DFT results

CsKPdH2 in R3m by N12 → lowest optical phonon at the zone centre (negative if imaginary) 57.92 cm⁻¹
CdZn2HgSeTe3 in Cm by DFT (PBEsol) → lowest optical phonon at the zone centre (negative if imaginary) 24.80 cm⁻¹
Al5P4As in Imm2 by PET-OMat-S+D3(BJ) (machine-learned potential) → lowest optical phonon at the zone centre (negative if imaginary) 85.56 cm⁻¹, mean lattice thermal conductivity at 300 K 40.88 W/(m K), mean lattice thermal conductivity at 300 K with a single isotope of each element 40.88 W/(m K)
Ba3PtAu2As3 in R32 by r2SCAN meta-GGA → lowest optical phonon at the zone centre (negative if imaginary) 61.22 cm⁻¹
Pt5In in P-62m, +0.8% biaxial strain in the (0001) plane by DFT (PBEsol) → lowest optical phonon at the zone centre (negative if imaginary) 65.15 cm⁻¹
Co2HfSi2 in I4/mmm, +0.75% biaxial strain in the (100) plane by r2SCAN meta-GGA → lowest optical phonon at the zone centre (negative if imaginary) 139.7 cm⁻¹
L10 VPt, -1% biaxial strain in the (001) plane by DFT (PBEsol) → lowest optical phonon at the zone centre (negative if imaginary) 178.0 cm⁻¹
AgInTe2 in I-42d by r2SCAN meta-GGA → lowest optical phonon at the zone centre (negative if imaginary) 29.06 cm⁻¹, mean lattice thermal conductivity at 300 K 2.316 W/(m K), lattice thermal conductivity across the c axis at 300 K 2.243 W/(m K), mean lattice thermal conductivity at 300 K with a single isotope of each element 2.322 W/(m K); vs observed: thermal conductivity 1.57 W/(m K) (polycrystal, 295 K, less the electrons' part, laser flash), thermal conductivity 0.8 W/(m K) (chalcopyrite, polycrystal, total thermal conductivity)